DFT results

At the r2SCAN+rVV10 with independent particles and HSE06's gap level, PbSn3O8 (Pmn2_1) (gap: HSE06, wavelength: 450, thickness: 500) shows a spread of the absorption onset energy E_onset between polarisations of 0.44 eV, an optical absorption coefficient α at 450 nm of 5.58 per μm, a theoretical maximum solar cell efficiency for a film 500 nm thick of 13.1 % and a high-frequency dielectric constant ε∞ in the independent-particle approximation of 4.29. At the r2SCAN with independent particles and HSE06's gap level, ThTiO4 (I41/amd) (gap: HSE06, wavelength: 589, thickness: 500) shows a spread of the absorption onset energy E_onset between polarisations of 0.11 eV, an optical absorption coefficient α at 589 nm of 0.00 per μm, a theoretical maximum solar cell efficiency for a film 500 nm thick of 0.0 %, a high-frequency dielectric constant ε∞ in the independent-particle approximation of 3.94 and a constringence of 37.1. According to r2SCAN with independent particles and G0W0's gap, YTh2SiN5 (Pna2_1) (gap: G0W0, wavelength: 589, thickness: 500) has a spread of the absorption onset energy E_onset between polarisations of 0.19 eV, an optical absorption coefficient α at 589 nm of 0.00 per μm, a theoretical maximum solar cell efficiency for a film 500 nm thick of 2.9 %, a high-frequency dielectric constant ε∞ in the independent-particle approximation of 6.99 and a constringence of 15.5. At the r2SCAN+rVV10 with independent particles and HSE06's gap level, zirconium nitride chloride (R-3m) (gap: HSE06, wavelength: 589, thickness: 500) shows a spread of the absorption onset energy E_onset between polarisations of 0.25 eV, an optical absorption coefficient α at 589 nm of 0.00 per μm, a theoretical maximum solar cell efficiency for a film 500 nm thick of 0.7 %, a high-frequency dielectric constant ε∞ in the independent-particle approximation of 5.33 and a constringence of 21.0. As measured, it has an electronic permittivity of 5 (in the basal plane, optical reflectivity). According to r2SCAN with independent particles and HSE06's gap, NaCa4As3 (P1) (gap: HSE06, wavelength: 589, thickness: 500) has a spread of the absorption onset energy E_onset between polarisations of 0.75 eV, an optical absorption coefficient α at 589 nm of 2.01 per μm, a theoretical maximum solar cell efficiency for a film 500 nm thick of 28.5 % and a high-frequency dielectric constant ε∞ in the independent-particle approximation of 7.49. At the r2SCAN+rVV10 with independent particles and HSE06's gap level, CsOsTeO6 (P4_122) (gap: HSE06, wavelength: 589, thickness: 500) shows a spread of the absorption onset energy E_onset between polarisations of 0.03 eV, an optical absorption coefficient α at 589 nm of 5.85 per μm, a theoretical maximum solar cell efficiency for a film 500 nm thick of 23.6 % and a high-frequency dielectric constant ε∞ in the independent-particle approximation of 5.61. According to r2SCAN+rVV10 with independent particles and HSE06's gap, Cd13Sb10 (P-1) (gap: HSE06, wavelength: 589, thickness: 500) has a spread of the absorption onset energy E_onset between polarisations of 0.23 eV, an optical absorption coefficient α at 589 nm of 59.94 per μm, a theoretical maximum solar cell efficiency for a film 500 nm thick of 14.5 % and a high-frequency dielectric constant ε∞ in the independent-particle approximation of 22.33. At the r2SCAN+rVV10 with independent particles and HSE06's gap level, Cs2LiCoCl6 (P-3m1) (gap: HSE06, wavelength: 589, thickness: 500) shows a spread of the absorption onset energy E_onset between polarisations of 0.04 eV, an optical absorption coefficient α at 589 nm of 0.00 per μm, a high-frequency dielectric constant ε∞ in the independent-particle approximation of 3.23 and a constringence of 24.1. According to r2SCAN with independent particles and HSE06's gap, rhombohedral gadolinium oxyfluoride (gap: HSE06, wavelength: 589, thickness: 500) has a spread of the absorption onset energy E_onset between polarisations of 0.24 eV, an optical absorption coefficient α at 589 nm of 0.00 per μm, a high-frequency dielectric constant ε∞ in the independent-particle approximation of 3.31 and a constringence of 57.4. At the r2SCAN+rVV10 with independent particles and HSE06's gap level, ZrSnSe3 (Pnma) (gap: HSE06, wavelength: 589, thickness: 500) shows a spread of the absorption onset energy E_onset between polarisations of 0.55 eV, an optical absorption coefficient α at 589 nm of 13.29 per μm, a theoretical maximum solar cell efficiency for a film 500 nm thick of 25.7 % and a high-frequency dielectric constant ε∞ in the independent-particle approximation of 10.07. At the r2SCAN+rVV10 with independent particles and G0W0's gap level, spinel MgSc2Se4 (Fd-3m) (gap: G0W0, wavelength: 480, thickness: 500) shows a spread of the absorption onset energy E_onset between polarisations of 0.00 eV, an optical absorption coefficient α at 480 nm of 0.00 per μm, a theoretical maximum solar cell efficiency for a film 500 nm thick of 4.0 % and a high-frequency dielectric constant ε∞ in the independent-particle approximation of 5.91. At the r2SCAN+rVV10 with independent particles and G0W0's gap level, Cs5Na3Br8 (Pmmm) (gap: G0W0, wavelength: 589, thickness: 500) shows a spread of the absorption onset energy E_onset between polarisations of 0.25 eV, an optical absorption coefficient α at 589 nm of 0.00 per μm, a high-frequency dielectric constant ε∞ in the independent-particle approximation of 2.53 and a constringence of 54.5.